Calculated properties

Compound  Symmetry  System  Method  Remark  Result  measured
ordered Zr0.75Ti0.25S2  -  neutral sulfur monovacancy (next to 1 Ti and 2 Zr) in a sheet, 36-atom simulation cell  HISS  doubtful: a hybrid seldom loses a moment, so this one has probably kept a false state from its start  theoretical largest spacing between adjacent energy levels near the Fermi level 2.191 eV; theoretical E_gap (HOMO-LUMO) 2.191 eV; net magnetic moment of the simulation cell (spin only) 0.000 Bohr magnetons; maximum local spin moment 0.818 Bohr magnetons  -
InKTe2  I4/mcm, #140  -  r²SCAN  -  theoretical largest spacing between adjacent energy levels near the Fermi level 1.363 eV; theoretical E_gap (HOMO-LUMO) 1.363 eV  -
triclinic BiO4Ta  -  selenium replacing oxygen (site 3 of 8), 1 out of 16  r²SCAN  -  theoretical largest spacing between adjacent energy levels near the Fermi level 2.351 eV; theoretical E_gap (HOMO-LUMO) 2.351 eV  undoped BiO4Ta (P-1): band gap 3.06 eV (powder, UV-vis diffuse reflectance)
Mg3Nb2O8  C2/m, #12  chlorine replacing oxygen (next to 1 Nb), 1 out of 16  DSH  -  theoretical largest spacing between adjacent energy levels near the Fermi level 4.161 eV; net magnetic moment of the simulation cell (spin only) 1 Bohr magnetons; maximum local spin moment 0.687 Bohr magnetons  -
Ag2CdS2Se2Sn  Fmm2, #42  oxygen replacing sulfur, 1 out of 8  HISS  -  theoretical largest spacing between adjacent energy levels near the Fermi level 1.268 eV; theoretical E_gap (HOMO-LUMO) 1.268 eV  -
AuClRb2  R-3m, #166  selenium replacing chlorine, 1 out of 7  HSE06  -  theoretical largest spacing between adjacent energy levels near the Fermi level 1.953 eV; theoretical E_gap (HOMO-LUMO) 1.165 eV; net magnetic moment of the simulation cell (spin only) 1 Bohr magnetons  -
ordered GaP0.125As0.875  Fmm2, #42  -  HISS  -  theoretical largest spacing between adjacent energy levels near the Fermi level 1.933 eV; theoretical E_gap (HOMO-LUMO) 1.933 eV  -
GdNaSe2  R-3m, #166  -  HSE06  -  theoretical largest spacing between adjacent energy levels near the Fermi level 2.323 eV; theoretical E_gap (HOMO-LUMO) 2.323 eV; maximum local spin moment 7.032 Bohr magnetons  -
Ge15SbSi32  P3m1, #156  -  rev-vdW-DF2  -  theoretical largest spacing between adjacent energy levels near the Fermi level 0.201 eV; theoretical E_gap (HOMO-LUMO) 0.000 eV  -
Mo2SSe3  P3m1  -  r²SCAN+D3(BJ)  -  theoretical largest spacing between adjacent energy levels near the Fermi level 0.848 eV; theoretical E_gap (HOMO-LUMO) 0.848 eV  -
Au2PRbSe4  I222, #23  -  HSE06  -  theoretical largest spacing between adjacent energy levels near the Fermi level 2.243 eV; theoretical E_gap (HOMO-LUMO) 2.243 eV  -
BrF4Li  I-4, #82  -  revTPSS  -  theoretical largest spacing between adjacent energy levels near the Fermi level 3.869 eV; theoretical E_gap (HOMO-LUMO) 3.869 eV  -
Cd2Hg4MgTe7  P1, #1  silver replacing mercury (site 2 of 4), 1 out of 8  r²SCAN  -  theoretical largest spacing between adjacent energy levels near the Fermi level 0.447 eV; theoretical E_gap (HOMO-LUMO) 0.000 eV  -
Al3Ga4InSb8  Cm, #8  selenium replacing antimony (site 2 of 8), 1 out of 24  HSE06  -  theoretical largest spacing between adjacent energy levels near the Fermi level 0.675 eV; theoretical E_gap (HOMO-LUMO) 0.000 eV  -
Pb5SnTe6  P-3m1  -  HSE06  -  theoretical largest spacing between adjacent energy levels near the Fermi level 1.029 eV; theoretical E_gap (HOMO-LUMO) 1.029 eV  -
Na2CdGeO4  I-4  neutral Ge vacancy, 40-atom cell  MS1  -  theoretical largest spacing between adjacent energy levels near the Fermi level 1.435 eV; theoretical E_gap (HOMO-LUMO) 1.435 eV  -